Computed values

Ca2Ag2In3 in C2/m by r2SCAN meta-GGA → volume 24.6 Å3/atom
trigonal Ca₂Pt₁₂Ge₇ in P3̄ by r2SCAN meta-GGA → volume 16.8 Å3/atom
monoclinic calcium bismuth tantalate in C2/m by r2SCAN meta-GGA → volume 13.7 Å3/atom [experiment: CaBi2Ta2O9 (Cmc21): volume = 13.21 Å³/atom (diffraction)]
tetragonal RbK₂AgO in P4/mmm by r2SCAN+rVV10 → volume 30.6 Å3/atom
Sc4MgIn5 in P4/mmm by r2SCAN meta-GGA → volume 22.3 Å3/atom
orthorhombic Fe₇Co in Immm by r2SCAN meta-GGA → volume 11.6 Å3/atom
Mn2Pt9In in P4/mmm by r2SCAN meta-GGA → volume 15.4 Å3/atom
tetragonal SrAu₆Si₂ in P4/mmm by r2SCAN meta-GGA → volume 18.9 Å3/atom
orthorhombic La₃Ir₃Si₂ in Pnma by r2SCAN meta-GGA → volume 21.7 Å3/atom
tetragonal Mn₂FeGa in P4/mmm by r2SCAN meta-GGA → volume 13.3 Å3/atom
triclinic Cr₂TcAsO₆ in P1 by r2SCAN+U → volume 11.4 Å3/atom
cubic Rb₂AgCmBr₆ in Fm3̄m by r2SCAN+rVV10 → volume 35.2 Å3/atom
orthorhombic copper selenate in C222₁ by r2SCAN+U → volume 14.0 Å3/atom
trigonal BaCaSnCl₆ in P3̄1c by r2SCAN+rVV10 → volume 32.0 Å3/atom
monoclinic Na₂ZrSnS₄ in P2/m by r2SCAN meta-GGA → volume 22.0 Å3/atom
cubic Ni₃AuC in Pm3̄m by r2SCAN meta-GGA → volume 11.1 Å3/atom